How well do first-principles methods describe alpha-Bi2Mo3O12?

Volume
- calculated, PBE0: 14.52 Å³/atom
- calculated, r²SCAN+D4: 13.9 Å³/atom
- calculated, r²SCANh: 14.08 Å³/atom
- calculated, r²SCAN+rVV10: 13.76 Å³/atom
- calculated, r²SCAN: 14.12 Å³/atom
- calculated, GGA-PBEsol: 13.88 Å³/atom
- calculated, optB88-vdW: 14.17 Å³/atom
- calculated, HSE: 14.55 Å³/atom
- calculated, vdW-DF3-opt2: 13.97 Å³/atom
- calculated, SCAN: 13.96 Å³/atom
- calculated, PBE+U: 14.86 Å³/atom
- calculated, LDA: 13.25 Å³/atom
- calculated, optB86b-vdW: 14 Å³/atom
- calculated, vdW-DF-cx: 13.86 Å³/atom
- measured: 13.99 Å³/atom (diffraction)
- measured: 14.13 Å³/atom (296 K, diffraction)